First-principles data

crystal & symmetry & system & measured & theory & remark & result \\
\hline
Pt3Ga2Te2 & R-3m, rhombohedral & - & - & DFT (PBEsol) & - & ρ 12.23 g/cm³; E_compound − E_competing phases 179 meV per atom; Fermi-level density of states 0.47 per eV per atom \\
perovskite YTiO3 & Pnma, orthorhombic & - & volume = 11.47 Å³/atom (127 K, diffraction) & r2SCAN meta-GGA & - & average volume per atom 11.5 Å^3/atom \\
YPdPt2 & P4/mmm & (111) surface & - & DFT-LDA & - & workfunction 4.61 eV \\
ZrNiB2 & Cmcm, orthorhombic & (131)-oriented surface, no spin & - & r2SCAN meta-GGA & - & workfunction 4.26 eV \\
NaLiCa2Lu2Si2O8F4 & Fdd2, orthorhombic & - & - & PBE0 & - & calculated VBM–CBM gap 7.20 eV \\
BaCu5Si3 & Cmcm, orthorhombic & (021)-oriented surface & - & r2SCAN meta-GGA & perhaps lowered by a distortion & E_surf 1.07 J/m² \\
Mo4AgB4Sb & P222_1, orthorhombic & - & - & r2SCAN meta-GGA & - & magnetization M 0.00 μB/atom \\
Li3Ti7Ir7Cu3Ga3Sb4 & R3, rhombohedral & - & - & r2SCAN meta-GGA & - & high-frequency dielectric constant ε_∞ (r2SCAN) 21.16 \\
1T-cobalt ditelluride & - & - & CoTe2 (Pnnm): band gap = 0 eV (a metal, no gap) & r²SCAN+rVV10 & - & calculated VBM–CBM gap 0.00 eV \\
MgMoS4 & C2/m, monoclinic & - & - & HSE06 hybrid DFT & - & calculated minimum direct band gap 1.83 eV \\
Mn2Si2O5(TeO3) & Cm, monoclinic & - & - & r²SCAN+U & - & ρ 3.76 g/cm³; E_compound − E_competing phases 34 meV per atom \\
Pr3Sm2Ge3 & P4/m, tetragonal & - & - & r2SCAN meta-GGA & 4f moments left out & magnetization M 0.34 μB/atom \\